First-principles data

Q: What does PBEsol+D3 give for barium aluminate (BaAl2O4) (Ama2)?
A: The V/N is 14.6 Å³ per atom.
In experiments on BaAl2O4 (P6322), the volume is 14.82 Å³/atom (diffraction).

Task: estimate the hybrid DFT (HSE06) result for TiPdAu (I4mm).
Answer: mean density of states in a window of roughly ±0.2 eV centred on E_F 0.327 states/eV per atom and average Fermi velocity 5.381 10⁵ m/s

Task: estimate the r2SCAN+rVV10 result for WRuCoNi (Pmmm) ((001) plane strained biaxially by +2%).
Answer: V/N 12.6 Å³ per atom

Q: What does DFT (PBEsol) give for silver tantalate (AgTaO3) (C2/m) ((010) plane strained biaxially by +1.6%, remaining dimensions unchanged)?
A: The E_strain is 4.857 meV per atom and the half-trace of the in-plane stress tensor (compression negative) is 3.282 GPa.

Task: estimate the DFT (r2SCAN) result for In5AlAs2Sb4 (P3m1) ((0001) plane strained biaxially by +2%).
Answer: E_strain 7.722 meV per atom and half-trace of the in-plane stress tensor (compression negative) 1.877 GPa

Task: estimate the PET-OMat-S (machine-learned potential) result for FeMn3B2 (Fmm2) ((001) plane strained biaxially by +1%).
Answer: softest optical mode frequency at q = 0 (negative if unstable) 177.2 cm-1

Task: estimate the vdW-DF result for RbK2I3 (P-3m1).
Answer: directionally averaged hole effective mass (harmonic mean) 1.186 m₀, G_H 6.22 GPa, aggregate Young's modulus Y (VRH) 16.04 GPa, elastic stiffness coefficient c11 20.53 GPa and elastic stiffness coefficient c12 7.09 GPa

Task: estimate the hybrid DFT (HSE06) result for In2Al3P4Sb (R3m) ((11-20) plane strained biaxially by +1%).
Answer: unit cell dimension a 4.110 Å, lattice parameter c 50.72 Å, mass per unit volume 3.766 g cm⁻³, mean distance to the closest neighbouring atom 2.463 Å, shortest center-to-vertex distance in the Al coordination polyhedron 2.375 Å and largest Al–ligand distance in the first coordination shell 2.675 Å

Q: What does Stillinger-Weber (force field) give for CdZn4Se2Te3 (R3m) (-2% uniaxial strain along [1-100])?
A: The E_strain is 2.485 meV per atom and the axial stress under uniaxial loading (tensile positive) is -1.510 GPa.

Q: What does HISS give for Ti3C2Si MAX phase?
A: The calculated band gap E_g is 0.00 eV.
Measurements on Ti3C2Si (P63/mmc) find a band gap of 0 eV (a metal, no gap).

Task: estimate the PET-OMat-S (machine-learned potential) result for MoNi6In (P4/mmm).
Answer: softest optical mode frequency at q = 0 (negative if unstable) 111.8 cm-1

Q: What does SevenNet-l3i5 (machine-learned potential) give for SrLuZn2Ga2 (P-3m1)?
A: The bulk modulus is 54 GPa.